Simulation summary

## orthorhombic calcium tin oxide (Ca₂SnO₄) (space group Pbam), at 3 GPa
DFT-LDA results
average volume per atom: 12.3 Å³ per atom
expt.: Ca2SnO4 (Pbam) at ambient pressure: volume = 13.02 Å³/atom (diffraction)

## tetragonal intermetallic Ta₄ZrRh (space group P4/mmm)
HSE results
average volume per atom: 18.0 Å³ per atom